Crystal & Space group & Case & Method & Remark & Result & measured \\
\hline
rock-salt AgBr & - & at p = 1.5 GPa & HSE06@PBE & - & calculated minimum direct band gap 3.719 eV & AgBr (phase not stated) at ambient pressure: smallest direct gap 4.44 eV (4.2 K, exciton peak plus binding energy, optical absorption) \\
KTaO3 & Pm-3m & -2% biaxial strain in the (001) plane & r²SCAN & - & volume 12.3 Å³ per atom & unstrained KTaO3 (Pm-3m): volume 12.69 Å³/atom (298 K, diffraction) \\
Sn3Hf3P5N3 & P-6 & - & MACE-MPA-0 (machine-learned potential) & - & single-crystal elastic constant C44 18.25 GPa & - \\
Tl2MnCoCl6 & P-3m1 & - & GGA-PBE & - & electronic DOS in a window of about ±0.2 eV centered on the Fermi energy 0.735 states/eV per atom; spin polarisation in the vicinity of the Fermi level -54.15 %; maximum spin magnetic moment on a single atom 4.346 μB & - \\
Ba3I4O2Sr & Cm & under uniaxial strain of -2.4% in the [010] direction & GGA-PBE & - & total energy per atom referenced to zero strain 2.755 meV atom⁻¹; stress along the uniaxial loading direction (positive for tension) -0.977 GPa & - \\
CaCu5-type Co5Y & - & - & GGA-PBE & - & net magnetic moment μ 1.16 μB/atom & saturation moment per atom 1.39 μB (CaCu5 type, 4.2 K) \\
AsOZr2 & R-3m & at p = 7.5 GPa & revPBE & - & mean carrier speed at the Fermi energy 4.595 10⁵ m/s & - \\
Cd2Zn2S3Se & P3m1 & +1.2% uniaxial strain along [1-100] & GGA-PBEsol & - & volume 22.8 Å³ per atom & - \\
double perovskite La2MgO6Zr & - & under uniaxial strain of -0.75% in the [100] direction & GGA-PBEsol & doubtful & harmonic mean of the directional hole effective masses 1.820 m_0 & - \\
Ag6SnZn & Pmm2 & ε_biax = +1.2% in the (100) plane & PET-OMAD-S (machine-learned potential) & - & volume 17.2 Å³ per atom & - \\
β-Ge3N4 & P63/m & - & DFT-LDA & - & volume 12.3 Å³ per atom & - \\
BCInO & - & atomically thin sheet & HSE & - & calculated band-gap energy 2.01 eV & - \\